DFT results

* ordered GeS0.25Se0.75 in #6, +1% strain applied along the [010] axis: GW (G₀W₀@PBE) calculated Eg^dir 1.342 eV
* WPbCu6S8 in #216, at the lattice parameters of Cu6PbWSe8: HSE06 calculated Eg^dir 0.705 eV
* sodium lanthanum titanate in #123, +1.6% strain applied along the [110] axis: HSEsol calculated Eg^dir 3.550 eV
* CuSrSF in #129: evGW@r2SCAN calculated Eg^dir 3.288 eV; vs observed: band gap 3.1 eV
* Ni4ZrHf2As4 in #121, at the lattice parameters of Hf2ZrNi4Sb4: HSE06 calculated Eg^dir 1.165 eV, harmonic mean of the directional hole effective masses 0.291 m0
* quartz (silica) in #154, [11-20], [0001] shear strain component = +1.2%: DD-RSH-CAM calculated Eg^dir 11.10 eV, median optical transition energy 18.96 eV; vs observed: unstrained SiO2 (P42/mnm): optical gap 8.75 eV (single crystal, 290 K, optical absorption threshold)
* C6H8N2 in #14, at 3 GPa: DSH calculated Eg^dir 5.856 eV
* spinel ZnGa2O4 in Fd-3m, +1.5% biaxial strain in the (001) plane, other dimensions held: HSE06 calculated Eg^dir 4.299 eV, E_strain 5.425 meV/atom, mean in-plane normal stress in the tension-positive convention 5.824 GPa
* orthorhombic zinc germanium nitride, +0.75% strain applied along the [100] axis: HSE06 calculated Eg^dir 3.260 eV; vs observed: ZnGeN2 (Pna21): band gap 3.4 eV (vapor-liquid-solid grown, photoluminescence)
* C40 chromium disilicide, -1% strain applied along the [11-20] axis: r2SCAN50 calculated Eg^dir 4.443 eV; vs observed: unstrained CrSi2 (P6222): smallest direct gap 0.67 eV (optical absorption)
* C2Br6Zn in #14, at 2 GPa: r2SCAN+D3(BJ) calculated Eg^dir 2.600 eV
* Mg4CaSrO6 in #12, ε_biax = +1.5% in the (001) plane: WC calculated Eg^dir 3.168 eV
* ordered GeSe0.25Te0.75 in #6, +1.6% strain applied along the [100] axis: HSE12s calculated Eg^dir 0.626 eV
* BaCu2TiS4 in I222, at 3 GPa: GW (G₀W₀@HSE06) calculated Eg^dir 1.634 eV
* CaSr2Br6 in #12, +0.75% strain applied along the [001] axis: HSE06+D3 calculated Eg^dir 5.477 eV, E_strain 0.131 meV/atom, uniaxial stress (tension positive) 0.207 GPa
* NaAs3O4I2 in #38, at 4 GPa: HSE06 calculated Eg^dir 1.983 eV, harmonic mean of the directional hole effective masses 0.487 m0
* Li5NBr2 in #71, ε_biax = -1.5% in the (001) plane: DD-RSH-CAM calculated Eg^dir 4.656 eV
* CdAg2GeTe4 in #121: r²SCAN (remark: doubtful: the gap is so narrow that the bands may be crossed or inverted) calculated Eg^dir 0.064 eV
* litharge (lead(II) oxide), +2% strain applied along the [100] axis: r2SCAN+rVV10 calculated Eg^dir 2.670 eV; vs observed: unstrained PbO (P4/nmm): smallest direct gap 2.84 eV (300 K, optical absorption)
* Hg2Cd2STe3 in #156, ε_biax = +1% in the (0001) plane: HSE06 calculated Eg^dir 0.279 eV, E_strain 1.488 meV/atom, mean in-plane normal stress in the tension-positive convention 0.737 GPa
* ordered Hg0.25Zn0.75S in #160: DD-r2SCANH calculated Eg^dir 2.163 eV
* NbLu3O7 in #62: mBEEF calculated Eg^dir 3.259 eV; vs observed: NbLu3O7 (alloy, Fm-3m): band gap 3.8 eV (absorption edge in optical transmission)
* Sr2LaNbO6 in C2/m: sX-LDA calculated Eg^dir 4.735 eV
* Sr2Cs2PAs in #99, (001) biaxial strain, ε∥ = -2.25%, ε⊥ = 0: PBE0 calculated Eg^dir 2.706 eV